Calculated properties

Nb3Mn5Co3Zn intermetallic in P3m1 (+1.5% strain applied along the [0001] axis) was studied in BLYP, where its density of states within about 0.4 eV of the Fermi level equals 1.160 states/eV per atom, its spin polarisation near the Fermi level equals -4.98 % and its largest spin moment on one atom equals 0.888 μB.
Cd2Zn4S5Te in P3 (under biaxial strain of -1.5% in the (0001) plane) was studied in PET-OMat-S (machine-learned potential), where its volume equals 23.0 Å³/atom.
Ba2Zn7Cd intermetallic in P-4m2 (uniaxial strain ∥ [110]: +2%, transverse dimensions constant) was studied in PBEsol, where its density of states within about 0.2 eV of the Fermi level equals 0.722 states/eV per atom, its energy relative to the unstrained cell equals 1.511 meV/atom and its uniaxial stress, positive in tension equals 1.034 GPa.
Within HSE06, In5N2P3 in Imm2 is found to have a computed band gap of 0.00 eV.
Hg3Ag intermetallic in Pmm2 (fixed Au3Ag cell) was studied in r2SCAN, where its density of states within about 0.2 eV of the Fermi level equals 0.211 states/eV per atom.
LaSbO4 in I41/a was studied in PBEsol, where its volume equals 14.1 Å³/atom.
Ga3AlBSb5 in R3m was studied in PET-OMat-S (machine-learned potential), where its shear modulus (Hill average) equals 29.81 GPa, its Young's modulus (Hill average) equals 74.86 GPa, its elastic constant C11 equals 91.48 GPa, its elastic constant C12 equals 30.55 GPa, its elastic constant C13 equals 26.89 GPa and its elastic constant C33 equals 108.6 GPa.
Within PBEsol, hanawaltite (Hg7O3Cl2) (under biaxial strain of -1% in the (001) plane) is found to have an energy relative to the unstrained cell of 0.839 meV/atom and a mean in-plane stress, positive in tension of -0.581 GPa.
Mg3Sc2Co2 intermetallic in C2/m was studied in LDA, where its density of states within about 0.2 eV of the Fermi level equals 0.720 states/eV per atom.
Within r2SCAN, La5AuS8 (lanthanum gold sulfide) in I-4 is found to have a volume of 23.7 Å³/atom.
ScTaCoZn in P4mm was studied in MACE-MPA-0 (machine-learned potential), where its shear modulus (Hill average) equals 30.62 GPa, its Young's modulus (Hill average) equals 83.97 GPa, its elastic constant C11 equals 141.9 GPa, its elastic constant C12 equals 94.69 GPa, its elastic constant C13 equals 101.3 GPa and its elastic constant C33 equals 111.0 GPa.
Within r2SCAN, Hf3IrAu2Al3 in P-62m (at 4 GPa) is found to have a density of states within about 0.2 eV of the Fermi level of 0.426 states/eV per atom.
Within r2SCAN, Ti3Te4 (titanium telluride) in R-3 is found to have a volume of 28.8 Å³/atom.
Within PBEsol, HfNi2Al5 intermetallic in I4/mmm (-4.5% equibiaxial strain in (001), other strain components zero) is found to have a computed band gap of 0.00 eV.
Within r2SCAN, CsMnOSe in P4/nmm (fixed TlMnOSe cell) is found to have a computed band gap of 0.00 eV.
Within PBEsol, thortveitite-type Mg2As2O7 (-1% strain applied along the [010] axis) is found to have an onset of strong absorption (10 per μm) of 4.497 eV, a reflectance at 589 nm of 9.780 %, a refractive index at 589 nm of 1.910, an extinction coefficient at 589 nm of 0.000, a refractive index at 193 nm of 1.929 and an extinction coefficient at 193 nm of 0.439.
Within r2SCAN, TaV3B4 (tantalum vanadium boride) in Pm is found to have a density of 8.137 g/cm³ and a mean distance to the nearest neighbour of 2.039 Å.
Within r2SCAN, CoNi2 intermetallic in Cmcm is found to have a lowest optical phonon at the zone centre (negative if imaginary) of 182.9 cm⁻¹.
In the lab, GeSe2 (P21/c) shows a band gap of 2.74 eV (at an unstated temperature). GeSe2 in Fdd2 was studied in revM06, where its computed smallest direct gap equals 4.259 eV.
Within PBEsol, Zr2Nb2AlGa intermetallic in P4mm is found to have a computed band gap of 0.00 eV.
Zr2Co2Li in Immm (-3% uniaxial strain along [010]) was studied in r2SCAN, where its volume equals 15.4 Å³/atom.
Within PBEsol, KPtO6I in P312 (remark: doubtful) is found to have a lattice constant a of 5.195 Å and a mean distance to the nearest neighbour of 2.026 Å.
SrBiCuS2Se in Cmcm was studied in AK13 (remark: doubtful), where its hole mass (harmonic mean over directions) equals 2.899 m_e.
Within r2SCAN-L, C4H2N2S4 in P21/c (at 4.5 GPa) is found to have a density of states within about 0.4 eV of the Fermi level of 0.203 states/eV per atom.